[HSE06 hybrid DFT] KRuSe2 [R3m] (remark: doubtful: the run may have ended in a false, metastable or unconverged electronic or spin state): calculated E_gap = 0.00 eV
[HISS] InGa4As2Sb3 [Imm2, no. 44]: calculated E_gap = 0.84 eV
[DFT (PBEsol)] MgZr3N [Pmmm, no. 47], -1.2% [100] uniaxial strain: D(E) averaged from about 0.2 eV below to about 0.2 eV above E_F = 0.621 states/eV per atom, E_strained − E_unstrained = 1.739 meV atom⁻¹, applied uniaxial stress (σ > 0 for tension) = -2.248 GPa
[r2SCAN meta-GGA] K4H3F [I4/mmm, no. 139], under 6 GPa: static dielectric constant = 5.0
[HSE06 hybrid DFT] KAgC2 [P4/mmm, no. 123], under biaxial strain of -0.75% in the (110) plane: V/N = 24.4 Å^3/atom
[DFT (PBEsol)] Ti3MoCu2 [P4/mmm, no. 123]: E_f = -0.10 eV per atom
[HSE06 hybrid DFT] CdPb2HgS3Se [Pm, no. 6]: ⟨d⟩ from the Pb site to its 4 NNs = 2.948 angstrom
[HSE06 hybrid DFT] Sn2Ge2SSe3 [R3m, no. 160], -0.75% [11-20] uniaxial strain: V/N = 24.9 Å^3/atom
[HSE06 hybrid DFT] B2PAs [P-4m2, no. 115], under biaxial strain of +1.5% in the (100) plane (remark: without LO-TO splitting): highest Γ-point phonon frequency = 774 1/cm
[DD-PBE0] Na2AlGaS3Te [P1, no. 1]: calculated E_gap = 4.23 eV
[PET-OMAD-S (machine-learned potential)] KMg4SbBi2 [P4/mmm, no. 123], +0.8% [001] uniaxial strain: lowest zone-center optical phonon frequency (negative if imaginary) = 43.13 1/cm
[DFT (PBEsol)] InSb2O4Br [P4/mmm, no. 123]: compression modulus = 83 GPa
[DFT-LDA] Ca2TiO4 [I4/mmm]: calculated minimum direct band gap = 2.185 eV
[MS2] BaTa2O6 (barium metatantalate) [P-31m, no. 162]: V/N = 15.7 Å^3/atom
[HSE03] NiCu [P-6m2, no. 187], same cell size and shape as PdCu: calculated E_gap = 0.00 eV
[DFT (PBEsol)] CsNaOsO4 [I-4, no. 82] (remark: without LO-TO splitting): highest Γ-point phonon frequency = 888 1/cm
[DFT (PBEsol)] alpha-germanium telluride [R3m, no. 160], +2% [11-20] uniaxial strain: V/N = 26.4 Å^3/atom [measured: unstrained GeTe (Fm-3m): volume 27.27 Å³/atom (diffraction)]
[HSEsol] TiZr4 [I4/m]: D(E) averaged from about 0.2 eV below to about 0.2 eV above E_F = 0.979 states/eV per atom
[PBEsol+D3(BJ)] Zn3Ga3Sb2AsS3 [Cm, no. 8] (remark: doubtful: it includes the strain energy of another functional's geometry): E_f = -0.40 eV per atom
[DFT (PBEsol)] SrPt2ZnIn [I-4m2, no. 119]: E_f = -0.63 eV per atom
[r2SCAN+D3(BJ)] TiPt2Se6 [P-3m1, no. 164], under 8 GPa: V/N = 18.9 Å^3/atom
[PET-OMat-S (machine-learned potential)] lithium niobate-type magnesium titanate: V/N = 10.5 Å^3/atom [measured: MgTiO3 (R-3): volume 10.25 Å³/atom (diffraction)]
[r2SCAN+SOC] WV2Ru5 [Fmm2]: calculated E_gap = 0.00 eV
[DFT (PBEsol)] Bi2O2S (bismuth oxysulfide) [Pnnm, no. 58], under 4 GPa (remark: doubtful): direction-averaged optical dielectric constant = 11.30, isotropically averaged refractive index n(λ → ∞) = 3.362
[r2SCAN+SOC] LaTiAu2Ga [I-4m2, no. 119]: E_f = -0.67 eV per atom
[r2SCAN meta-GGA] ScGaAl2N4 [R3m, no. 160], under biaxial strain of +1.5% in the (0001) plane: V/N = 11.9 Å^3/atom
[DFT (PBEsol)] GaAlB2As4 [Amm2]: E_f = 0.00 eV per atom
[DFT (PBEsol)] Ta2Nb3 [Fmmm, no. 69]: V/N = 17.6 Å^3/atom
[r2SCAN0] NaAg2AlF6 [R-3, no. 148]: calculated minimum direct band gap = 5.869 eV
[HSE06 hybrid DFT] SrCaZn2Te2O10 [C2]: V/N = 13.4 Å^3/atom
[DFT (PBEsol)] NbW [Fd-3m, no. 227], -3% [001] uniaxial strain: lowest zone-center optical phonon frequency (negative if imaginary) = 171.0 1/cm
[HSE06 hybrid DFT] Cd2Sn2P3Sb [C2, no. 5], under biaxial strain of +3% in the (010) plane: calculated E_gap = 0.52 eV